Q: What does PET-OMat-S (machine-learned potential) give for antifluorite Li2Te (Fm-3m)?
A: The mean lattice thermal conductivity at 300 K is 6.949 W/(m K) and the mean lattice thermal conductivity at 300 K with a single isotope of each element is 7.430 W/(m K).

Q: What does HSEsol give for Mo1 N2 Zn1 (P6_3/mmc)?
A: The calculated smallest direct gap is 2.349 eV.

Q: What does GW (G₀W₀@HSE06) give for SnSiO4 (Cmmm)?
A: The calculated band gap is 5.12 eV.

Task: estimate the DFT-HSE06 result for ordered W0.5Mo0.5Si0.5Ge1.5 (Amm2) (remark: doubtful: it includes the strain energy of another functional's geometry).
Answer: formation energy -0.14 eV/atom

Task: estimate the AM05 result for Cu1 Li1 Na2 O2 (I4/mmm).
Answer: mean electron effective mass 2.02 m_e

Q: What does DFT-HSE06 give for Ba1 O3 Sb1 (R-3) (-2.25% biaxial (11-20) strain at constant perpendicular cell length) (remark: without LO-TO splitting)?
A: The highest zone-center phonon frequency is 682 cm-1.
When unstrained Ba1 O3 Sb1 (breathing-distorted cubic perovskite, Fm-3m) is measured, the highest zone-centre phonon is 672 cm⁻¹ (powder, Raman scattering).

Q: What does vdW-DF-cx give for Ca2 Zn3 (P-3m1) (remark: without LO-TO splitting)?
A: The highest zone-center phonon frequency is 251 cm-1.

Q: What does DFT-r2SCAN give for Ba1 Br1 Ca2 I5 (Cm)?
A: The formation energy is -2.13 eV/atom.

Q: What does DFT-PBEsol give for Al1 O2 S1 Y1 (P4mm)?
A: The volume is 14.4 Å³/atom.

Q: What does DFT-r2SCAN give for D03 Mn3Ga (remark: not the ground state; doubtful)?
A: The volume is 13.1 Å³/atom.

Task: estimate the DFT-r2SCAN result for Al1 Si2 (P4/mmm) (keeping the Ga2Al lattice).
Answer: resistivity times mean free path, ρλ (along c) 4.971 10⁻¹⁶ Ω m²

Q: What does DFT-r2SCAN give for Al1 Zn3 (R-3m)?
A: The volume is 14.9 Å³/atom.

Task: estimate the DFT (LDA) result for Ag1 Mg1 Rb1 Te2 (I-4m2) (uniaxially strained by +0.5% along [001]).
Answer: energy relative to the unstrained cell 0.070 meV/atom and uniaxial stress, positive in tension 0.183 GPa

Q: What does BEEF-vdW give for Hf1 La1 Pd2 (P4/mmm) (remark: doubtful)?
A: The mean Fermi velocity is 3.688 10⁵ m/s.

Task: estimate the r2SCAN+D3(BJ)-ATM result for AgGaS2 (C2/m).
Answer: mean electronic relative permittivity 7.360 and long-wavelength refractive index (mean over directions) 2.713
Experiment gives AgGaS2 (chalcopyrite, I-42d) an electronic permittivity of 5.7 and a refractive index of 2.4.

Task: estimate the DFT-PBEsol result for B1 Ni1 Rh2 Sc1 (P4/mmm) (+3% isotropic strain within the (110) plane).
Answer: volume 13.3 Å³/atom

Q: What does DFT-r2SCAN give for SrRu2O6 (P-31m) (+1.6% biaxial strain in the (10-10) plane, other dimensions held)?
A: The mean distance to the nearest neighbour is 2.005 Å, the shortest distance from O to its first shell of neighbours is 1.933 Å and the longest distance from O to its first shell of neighbours is 1.942 Å.

Task: estimate the DFT-HSE06 result for Cs2As2TeSSe4 (P1) (remark: doubtful: it relaxed to a cell whose proportions differ from the given one's by over 8%).
Answer: formation energy -0.47 eV/atom

Task: estimate the DFT-PBEsol result for Mg3Mn3Se4Te2 (P3m1) (remark: not the ground state).
Answer: shear modulus (Hill average) 11.99 GPa, Young's modulus (Hill average) 32.97 GPa, elastic constant C11 62.62 GPa, elastic constant C12 35.06 GPa, elastic constant C13 32.48 GPa and elastic constant C33 68.90 GPa

Q: What does WC give for TaNbCo2Si2 (P-4m2) (-1.5% biaxial strain in the (001) plane)?
A: The volume is 14.3 Å³/atom.

Q: What does DFT-HSE06 give for Al3 B1 P4 (Amm2)?
A: The calculated band gap is 1.70 eV.

Task: estimate the PET-OMat-S (machine-learned potential) result for ScRhCuSi2 (I-4m2).
Answer: formation energy -0.73 eV/atom

Task: estimate the DFT-r2SCAN result for Au2 Br1 Cs3 (Immm) (pressure: 1 GPa).
Answer: lattice constant a 4.998 Å, lattice constant b 7.099 Å, lattice constant c 15.15 Å, density 5.392 g/cm³, mean distance to the nearest neighbour 3.548 Å and shortest distance from Br to its first shell of neighbours 3.550 Å

Task: estimate the TASK result for F6 Hf1 Zn1 (R-3) (remark: doubtful).
Answer: hole mass (harmonic mean over directions) 1.899 m_e